ordered Hf0.25Zr0.75O2 in Pmm2 was studied in SevenNet-0 (machine-learned potential), where its mean atomic volume equals 11.6 Å^3/atom.

Ga2AlN3 in Imm2 was studied in DFT-PBEsol (remark: without LO-TO splitting), where its maximum zone-center phonon frequency (no LO-TO splitting) equals 698 cm⁻¹.

Ti2CoCu in P4/mmm was studied in DFT-PBEsol, where its net magnetization equals 0.10 μB per atom.

Within PBE+U, HfZr2TiO8 in Pm (+1.2% [100] uniaxial strain) is found to have a CBM effective mass of 1.13 m_e.

Ta2Nb4C3 in P-3m1 (-1.5% [1-100] uniaxial strain) was studied in SevenNet-l3i5 (machine-learned potential), where its strain energy equals 2.441 meV per atom and its longitudinal stress in uniaxial tension (+) or compression (−) equals -3.620 GPa.

Within DFT (r2SCAN), Sc3C2F in P-3m1 (P-3m1 order with 17% unlike pairs) is found to have a mean density of states in a window of roughly ±0.4 eV centred on EF of 0.474 states/eV per atom and a relative energy vs. the P-3m1 ordering with 33% heteroatomic pairs of 345.2 meV per atom.

ZrGe3O8 in P2/m was studied in HSE03, where its calculated min. direct gap equals 2.682 eV.

CdPb3O4 in P4mm was studied in MACE-MPA-0+D3(BJ) (machine-learned potential), where its lowest optical phonon frequency at Γ (imaginary shown as negative) equals 24.68 cm⁻¹.

Within DFT-PBE, ordered In0.5Al0.5Sb in P-4m2 is found to have a lowest optical phonon frequency at Γ (imaginary shown as negative) of 51.84 cm⁻¹.

Within LAK, a sheet of Zr2SnPtS8 is found to have a calculated E_gap of 1.44 eV.

Within MACE-MPA-0 (machine-learned potential), Mn3Co6Ga2Ge in P-3m1 is found to have a bulk modulus K of 177 GPa.

In the lab, BaTiO3 (P4mm) shows a formation enthalpy of -1647 kJ/mol, or -3.414 eV/atom (298 K). orthorhombic barium titanium oxide was studied in DFT-PBE, where its formation enthalpy equals -3.07 eV/atom.

Within DFT (LDA), Lu2GaScS6 in P-6m2 is found to have a lowest optical phonon frequency at Γ (imaginary shown as negative) of -122.2 cm⁻¹.

Within PET-MAD-S 1.6 (machine-learned potential), molybdenum mononitride (MoN) in P63/mmc (same cell size and shape as NbN) (remark: without LO-TO splitting) is found to have a maximum zone-center phonon frequency (no LO-TO splitting) of 575 cm⁻¹.

Mg2SnSiN4 in Pc was studied in LAK (remark: doubtful), where its directionally averaged hole effective mass (harmonic mean) equals 2.045 m_e.

Within RPBE, Co3NiCu3Zn in P-6m2 (at 8 GPa) is found to have a net magnetization of 0.61 μB per atom.

TeGeO4 in Cmmm was studied in LDA+U, where its directionally averaged hole effective mass (harmonic mean) equals 0.552 m_e.

Within DFT-PBEsol, AuInO2 in P63/mmc (+2.4% [11-20] uniaxial strain) is found to have a strain energy of 2.878 meV per atom and a longitudinal stress in uniaxial tension (+) or compression (−) of 2.758 GPa.

When unstrained PbSe0.5Te0.5 (alloy, Fm-3m) is measured, the band gap is 0.3 eV (300 K, optical gap). Within DFT-PBEsol, Pb2SeTe in P4mm (-0.5% uniaxial strain along [001]) is found to have a calculated E_gap of 0.30 eV.

Within DFT-PBEsol, Ca7La in P-6m2 (biaxial ε∥ = -1%, (0001) plane) is found to have a mean density of states in a window of roughly ±0.2 eV centred on EF of 1.484 states/eV per atom, a strain energy of 1.642 meV per atom and an average of the two in-plane principal stresses (tension taken as positive) of -0.514 GPa.

Within DFT (r2SCAN), LaYSc2O6 in P-3m1 is found to have a calculated E_gap of 3.75 eV.

Within HSE06@PBE, β-Y2Si2O7 in C2/m (+3% biaxial strain in the (001) plane) is found to have a calculated E_gap of 6.27 eV.

FeVO3 in R3c (-1.5% biaxial strain in the (0001) plane) was studied in DFT (r2SCAN) (remark: doubtful), where its strain energy equals 5.201 meV per atom.

NbZrN2 in P3m1 was studied in vdW-DF, where its mean density of states in a window of roughly ±0.2 eV centred on EF equals 0.738 states/eV per atom and its mean Fermi speed equals 2.768 10⁵ m/s.

Within vdW-DF-cx, rock-salt hafnium monoboride (remark: without LO-TO splitting) is found to have a maximum zone-center phonon frequency (no LO-TO splitting) of 468 cm⁻¹.

Within DFT (r2SCAN), LaFe3B4O12 in R32 ((0001)-plane biaxial strain: +1.5%, cell clamped out of plane) (remark: not the ground state; doubtful) is found to have a directionally averaged hole effective mass (harmonic mean) of 6.678 m_e.

KCs3BrICl2 in P4/mmm (+1.5% shear strain between [001] and [100]) was studied in DFT (LDA), where its CBM effective mass equals 0.44 m_e.

Within DFT (LDA), Sn9Si7 in Cm (+2.4% biaxial strain in the (001) plane) is found to have a strain energy of 9.509 meV per atom and an average of the two in-plane principal stresses (tension taken as positive) of 2.318 GPa.

Experimentally, BeI2 (Ibam) has a volume of 34.29 Å³/atom (diffraction). Within r2SCAN+D4, α-BeI2 in Ibam is found to have a mean atomic volume of 35.1 Å^3/atom.

Within DFT (r2SCAN), Fe7Co4Ni3 in P4/mmm is found to have a net magnetization of 2.18 μB per atom.

Within DFT-PBEsol, SnPbSi in Cm (same cell size and shape as SnGeSi) is found to have a mean density of states in a window of roughly ±0.2 eV centred on EF of 0.087 states/eV per atom.

Within DFT-PBEsol, Pb2RuTiO6 in I4/m is found to have a mean density of states in a window of roughly ±0.2 eV centred on EF of 0.314 states/eV per atom, a spin polarisation near the Fermi level of -52.43 % and a highest spin magnetic moment among all atomic sites of 1.311 μ_B.